DFT results

According to DFT (LDA), Co$_4$AlB [I422] (spin spiral with a rotation angle of 120°) has a theoretical band gap of 0.00 eV.
According to DFT (r2SCAN), Ta$_3$Cu [Cmmm] (at p = 8 GPa) has a lattice constant a of 3.437 Å, a b of 4.270 Å, a c lattice constant of 8.648 Å, a density ρ of 15.87 g/cc, a nearest-neighbor distance averaged over all atoms of 2.662 Å and a ⟨d⟩ from the Cu site to its 14 NNs of 2.863 Å.
According to DFT (PBEsol), Rh$_3$ReAs$_4$ [Pm] ((001) biaxial strain, ε = +2%) has a V/N of 15.6 Å^3/atom.
Measurements on KTaO3 (Pm-3m) find a volume of 12.69 Å³/atom (298 K, diffraction). At the DFT (r2SCAN) level, perovskite potassium tantalate shows a V/N of 12.7 Å^3/atom.